Na2Mg2P3O9N (P213): calculated and measured properties

Volume. Calculations give 11.6 Å³/atom with r²SCAN. In the lab it is 11.62 Å³/atom (300 K, diffraction).